Calculated properties

Q: What does r2SCAN give for K2Sr2TeO6 in C2/m?
A: The volume per atom is 18.2 A^3/atom.

Q: What does r2SCAN give for KF2 in C2?
A: The volume per atom is 18.3 A^3/atom.

Task: estimate the r2SCAN result for Ca2Pd2In3 in C2/m.
Answer: volume per atom 22.9 A^3/atom

Q: What does r2SCAN+rVV10 give for LaBr3 in Cmcm?
A: The volume per atom is 30.7 A^3/atom.
Measurements on LaBr3 (P63/m) find a volume of 30.98 Å³/atom (diffraction).

Q: What does r2SCAN+U+rVV10 give for NiHI3 in P-1?
A: The volume per atom is 28.2 A^3/atom.

Task: estimate the r2SCAN+rVV10 result for Sr8RhZn2 in C2/m.
Answer: volume per atom 43.2 A^3/atom

Task: estimate the r2SCAN result for MnPd2Cu in Fm-3m.
Answer: volume per atom 14.0 A^3/atom

Q: What does r2SCAN give for YMgNpO6 in P-31c?
A: The volume per atom is 13.2 A^3/atom.

Task: estimate the r2SCAN result for Li2Mg3TiO6 in C2/m.
Answer: volume per atom 8.9 A^3/atom

Q: What does r2SCAN+rVV10 give for C4H16ClN8NpO6 in C2/c?
A: The volume per atom is 9.6 A^3/atom.
As measured, it has a volume of 10.12 Å³/atom (diffraction).

Task: estimate the r2SCAN+rVV10 result for ThBiSb in P4/nmm.
Answer: volume per atom 30.7 A^3/atom

Q: What does r2SCAN+U+rVV10 give for Cr2MoO8 in Cmm2?
A: The volume per atom is 13.1 A^3/atom.

Q: What does r2SCAN+rVV10 give for CsIrTe2 in R3m?
A: The volume per atom is 30.4 A^3/atom.

Q: What does r2SCAN+U+rVV10 give for Rb2CrCl5 in P4/mmm?
A: The volume per atom is 29.1 A^3/atom.

Task: estimate the r2SCAN result for Y11Ir4In9 in Cmmm.
Answer: volume per atom 24.4 A^3/atom

Q: What does r2SCAN+rVV10 give for C14H18O12S2Zn in P-1?
A: The volume per atom is 9.1 A^3/atom.
Experiment gives C14H18O12S2Zn (P-1) a volume of 9.61 Å³/atom (295 K, diffraction).

Q: What does r2SCAN give for Y4ZrAs5 in I4/m?
A: The volume per atom is 23.6 A^3/atom.

Q: What does r2SCAN+rVV10 give for ScTe in P4/nmm?
A: The volume per atom is 25.1 A^3/atom.
Measurements on ScTe (P63/mmc) find a volume of 24.71 Å³/atom (293 K, diffraction).

Q: What does r2SCAN give for RuPdIn2 in P4/mmm?
A: The volume per atom is 16.9 A^3/atom.

Q: What does r2SCAN+rVV10 give for TaI2Br2 in Immm?
A: The volume per atom is 32.6 A^3/atom.

Task: estimate the r2SCAN result for ScHfCo2 in P4/mmm.
Answer: volume per atom 15.7 A^3/atom

Task: estimate the r2SCAN result for Ca3AuAl3Sn2 in P-62m.
Answer: volume per atom 23.0 A^3/atom

Task: estimate the r2SCAN+rVV10 result for C18H14FNO3S in P-1.
Answer: volume per atom 9.9 A^3/atom

Task: estimate the r2SCAN result for Ti8Co3Ag in P4/mmm.
Answer: volume per atom 15.1 A^3/atom